monoclinic SiGe5N8 in Pm, No. 6, +0.75% shear, axes [010] and [001] by DFT (PBEsol) → strain energy Es 0.150 meV atom⁻¹, shearing stress 0.535 GPa
Pt2Co3AgAl6 in P-3m1 by PET-OMat-S (machine-learned potential) (remark: without LO-TO splitting) → ω_max(Γ) 311 1/cm
tetragonal W3MoO12 in P4, No. 75, -1.2% isotropic strain within the (100) plane by DFT (PBEsol) → atomic volume 13.2 Å³ per atom
chalcopyrite CuAlSe2 in I-42d, +3% biaxial strain in the (001) plane by DFT (PBEsol) → atomic volume 21.8 Å³ per atom; vs experiment: unstrained CuAlSe2 (I-42d): volume = 21.54 Å³/atom (diffraction)